DFT results

Calculations on Hf2MoSi6 (I4/mmm) with r²SCAN yield an atomic volume of 15.0 Å³/atom. Calculations on AlY3O6 (R-3, No. 148) with PBEsol (remark: doubtful: it includes the strain energy of another functional's geometry) yield an enthalpy of formation of -3.38 eV atom⁻¹. With LDA, we obtain for NiPdSi2 (P21, No. 4) (-1.5% uniaxial strain parallel to [001]) a density of states N(E) averaged over approximately EF ± 0.2 eV of 0.319 states/eV per atom. With PBE, we obtain for a 2D form of ordered HfS0.5Se1.5 an a-axis lattice constant of 3.746 angstrom, a b-axis lattice constant of 12.95 angstrom, a nearest-neighbor distance averaged over all atoms of 2.630 angstrom, a thickness excluding van der Waals radii of 3.261 angstrom, a minimum first-shell distance around S of 2.553 angstrom and a maximum first-shell S–neighbour separation r_max of 2.556 angstrom. Calculations on CoMo3 (Immm) (on the lattice of WMo3) with PBE yield a magnetization M of 0.43 μB/atom. With AM05, we obtain for Al3P2As (Imm2, No. 44) (remark: doubtful) an average electron effective mass of 0.32 m_e. With r²SCAN, we obtain for BaPbHf2O6 (P4/mmm) (-2.4% biaxial strain in the (001) plane) an average electron effective mass of 0.63 m_e. With PET-MAD-S 1.6 (machine-learned potential), we obtain for rock-salt TiN (Fm-3m) (-1% biaxial strain in the (001) plane) an atomic volume of 9.4 Å³/atom. As measured, unstrained TiN (Fm-3m) has a volume of 9.49 Å³/atom (diffraction). Calculations on zincblende AlP (-4.5% uniaxial deformation along [110], cell otherwise fixed) with HSEsol yield a calculated lowest direct band-gap energy E_dir of 4.061 eV. In the lab, unstrained AlP (F-43m) shows a smallest direct gap of 3.56 eV (300 K). With r²SCAN+rVV10, we obtain for MoNbS2Se2 (R3m, No. 160) a density of states N(E) averaged over approximately EF ± 0.2 eV of 0.433 states/eV per atom. With PBE, we obtain for LaSi2NbO8 (I-4m2, No. 119) (remark: doubtful) an orientationally averaged effective hole mass (harmonic average) of 1.309 m_e. Calculations on Ge5C7 (Cm, No. 8) (-0.75% biaxial strain parallel to (010)) with GFN1-xTB (tight binding) yield a density of states N(E) averaged over approximately EF ± 0.4 eV of 0.170 states/eV per atom. With PBEsol, we obtain for Nb2CSi (R-3m, No. 166) (remark: doubtful: it includes the strain energy of another functional's geometry) an enthalpy of formation of -0.48 eV atom⁻¹. Calculations on Ni4PtFe (P3m1, No. 156) (+0.5% biaxial strain parallel to (0001)) with PBE yield a magnetization M of 0.90 μB/atom. With LAK, we obtain for Al2CuCo2 (R3m, No. 160) a density of states N(E) averaged over approximately EF ± 0.2 eV of 0.503 states/eV per atom, a near-EF spin polarization of -33.61 % and a largest local magnetic moment (spin contribution) of 2.032 μB. With LDA, we obtain for a sheet of SnPtSe4 (+2.4% biaxial strain in its plane) a calculated band-gap energy of 0.88 eV. Calculations on Si3As4 (P-43m, No. 215) (at the lattice parameters of Ge3As4) with PET-OMat-S (machine-learned potential) yield a polycrystalline shear modulus in the Voigt-Reuss-Hill approximation of 39.84 GPa, a polycrystalline Young's modulus (Hill) of 88.57 GPa, a second-order elastic constant C11 of 78.55 GPa, a second-order elastic constant C12 of 17.74 GPa, a second-order elastic constant C44 of 47.74 GPa and a Voigt-Reuss-Hill Poisson ratio ν_VRH of 0.112. With MACE-MPA-0 (machine-learned potential), we obtain for CuVO2S (P4/mmm) a second-order elastic constant C44 of 19.06 GPa and a Voigt-Reuss-Hill Poisson ratio ν_VRH of 0.299. With PBE, we obtain for Fe2OTe (R-3m, No. 166) (remark: not the ground state) a density of states N(E) averaged over approximately EF ± 0.2 eV of 0.747 states/eV per atom, a ⟨vF⟩ of 2.795 10⁵ m/s, a near-EF spin polarization of -48.55 % and a largest local magnetic moment (spin contribution) of 2.851 μB. Calculations on Ti2ZrPb3O9 (Pm, No. 6) (+0.8% biaxial strain parallel to (010)) with PBE yield an atomic volume of 14.5 Å³/atom. With rVV10, we obtain for GeSb2S4 (R3m, No. 160) (+0.5% uniaxial strain parallel to [0001]) (remark: doubtful: the gap is so narrow that the bands may be inverted) an average electron effective mass of 1.55 m_e. With PBE, we obtain for ordered In0.5Ga0.25Al0.25Sb (Cm, No. 8) a mean Sb-site bond distance (CN = 4) of 2.785 angstrom. With PBEsol, we obtain for HfTiSn2O8 (P3m1) (+0.5% uniaxial strain along [0001]) an atomic volume of 28.4 Å³/atom. With r²SCAN, we obtain for B2NAs (Pm, No. 6) (+4.5% shear, axes [001] and [010]) a nearest-neighbor distance averaged over all atoms of 1.679 angstrom, a minimum first-shell distance around As of 1.926 angstrom and a maximum first-shell As–neighbour separation r_max of 2.286 angstrom.